Computed values

KAgPo (P4/nmm); SOGGA; volume: 31.0 Å^3/atom
HfZrZn2 (Fm-3m); DFT (LDA); volume: 16.7 Å^3/atom
In2Al2N3Sb (Pm); r2SCAN+SOC; volume: 16.6 Å^3/atom
SiO2 (silicon dioxide) (Cc), under biaxial strain of +1.6% in the (010) plane; mBEEF; volume: 15.8 Å^3/atom; vs experiment: unstrained SiO2 (Cc): volume 14.74 Å³/atom (diffraction)
SrLaPd2As2 (C2/m); DFT-HSE06; volume: 23.0 Å^3/atom
Ga3Al2N2Sb3 (R3m); HSE12s; volume: 21.2 Å^3/atom
CsScGeBr6 (P312), at 2 GPa; MS2; volume: 34.1 Å^3/atom
HfCuIn (P63mc); r2SCAN+SOC; volume: 18.5 Å^3/atom
Ni3PdSi8 (Pm-3m); DFT-PBEsol; volume: 13.8 Å^3/atom
BaVNiSb2 (I-4m2); DFT-r2SCAN; volume: 25.5 Å^3/atom
ScAgZn2 (F-43m); DFT-HSE06; volume: 17.0 Å^3/atom
LaPd2Pt2Ag (Imm2); DFT-HSE06; volume: 18.4 Å^3/atom
Mg2Y3Sn (P-3m1); r2SCAN-L; volume: 26.3 Å^3/atom
orthorhombic MgSiN2 (Pna21), +1.5% biaxial strain in the (100) plane; MS-PBEl; volume: 11.0 Å^3/atom
MgPbHg2S4 (Cm); DFT-PBEsol; volume: 26.4 Å^3/atom
Cs4TlCl5 (I4), under uniaxial strain of -1.2% in the [100] direction; DFT-PBEsol; volume: 39.0 Å^3/atom
HfPtNiZn (Imm2); PET-OMat-S (machine-learned potential); volume: 15.4 Å^3/atom
BiF3 (Cmcm); BEEF-vdW; volume: 14.6 Å^3/atom; vs experiment: BiF3 (Fm-3m): volume 12.10 Å³/atom (295 K, diffraction)
EuAgSF (P4/nmm); DFT-PBEsol; volume: 17.5 Å^3/atom
ScTi (P-6m2), 1 + 1 superlattice; SevenNet-l3i5 (machine-learned potential); volume: 20.5 Å^3/atom
Li4RaSb2 (R-3m), under biaxial strain of -0.5% in the (0001) plane; DFT-PBEsol; volume: 24.6 Å^3/atom
CuAlI4 (I-4); N12 (remark: doubtful: it relaxed to a cell whose proportions differ from the given one's by over 8%); volume: 40.6 Å^3/atom
Nb2V3Fe (R-3m); SevenNet-l3i5 (machine-learned potential); volume: 14.6 Å^3/atom
Ta4VCN4 (P3m1); DFT-r2SCAN; volume: 10.5 Å^3/atom
PbHg3Te4 (P-43m); DFT-r2SCAN; volume: 38.6 Å^3/atom
Mg5ZnO6 (P4/mmm); DFT-PBEsol; volume: 9.4 Å^3/atom
MgHgS2 (R-3m); DFT (LDA); volume: 23.3 Å^3/atom
NbAl4 (R-3m); DFT-PBEsol; volume: 16.7 Å^3/atom
InGaSSe2 (Cc); DFT-r2SCAN; volume: 30.7 Å^3/atom
Cu2ZnPd (Fm-3m); DFT-r2SCAN; volume: 12.9 Å^3/atom
InAl2GaAs2Sb2 (Pm), +1.5% biaxial strain in the (010) plane; HISS+SOC; volume: 27.4 Å^3/atom
AlB3P2Sb2 (Cmm2); DFT-HSE06; volume: 16.9 Å^3/atom